Simulation summary

KN<sub>3</sub> (potassium azide) (C2/m, No. 12) | r²SCAN, harmonic | r2SCAN wavenumber of the lowest Γ-point optical phonon (negative when imaginary) 118 1/cm | max. phonon frequency at q = 0 (r2SCAN, without NAC) 2148 1/cm | lowest r2SCAN phonon frequency at zone-boundary points q = G/2 (negative if imaginary) 38 1/cm | largest imaginary phonon frequency (r2SCAN, given as negative, 0 if none) 0 1/cm | phonon cutoff frequency from r2SCAN 2231 1/cm | r2SCAN phonon frequency averaged over all modes 487 1/cm; vs experiment: KN3 (I4/mcm): highest zone-centre phonon = 2030 cm⁻¹ (powder, IR spectroscopy)
Ag<sub>2</sub>HgSnS<sub>4</sub> (P2/m, No. 10) | r²SCAN+rVV10 | net magnetization 0.00 μB per atom